The (11-20) face of CuCo [R-3m] (7.4 Å thin film) was studied in r²SCAN, where its ⟨dNN⟩ equals 2.384 Å, its geometric slab thickness excluding atomic radii equals 6.157 Å and its separation of the closest pair of atoms equals 2.320 Å. Cd at the W position in barium tungstate [C2/c] (sublattice concentration 1/4) was studied in r²SCAN, where its energy of substitution equals 12.60 eV. Within HSE06, Ta at the Sr position in cubic perovskite strontium ferrate(IV) (sublattice concentration 1/7) is found to have a net spin magnetization integrated over the cell of 31 μB and a largest local spin magnetic moment μ_spin of 3.913 μB. The (001) face of black orthorhombic caesium lead iodide (8.8 Å thin film) was studied in r²SCAN, where its ionization energy equals 5.93 eV. Measurements on CsPbI3 (orthorhombic perovskite, Pnma) find an ionisation energy of 6.25 eV (film, UPS with fitted band onset). A (100) surface slab of VZnAgO4 (approximately 8 Å thick, with S on the outermost O sites) was studied in HSE06, where its theoretical minimum direct band gap equals 2.796 eV. MnGeCl4 [C2/m] was studied in PBEsol+SOC, where its largest local spin magnetic moment μ_spin equals 4.424 μB and its max. abs. orbital moment on a single atom equals 0.003 μB. The (110) face of AlIrZrMg [F-43m] (4.5 Å thin film) was studied in vdW-DF3-opt1 (remark: doubtful: it includes the strain energy of another functional's geometry), where its E_surf equals 1.54 J m-2. Within r²SCAN, Ti at the Zn position in chalcopyrite zinc germanium arsenide (sublattice concentration 1/8) is found to have an energy of substitution of 0.43 eV.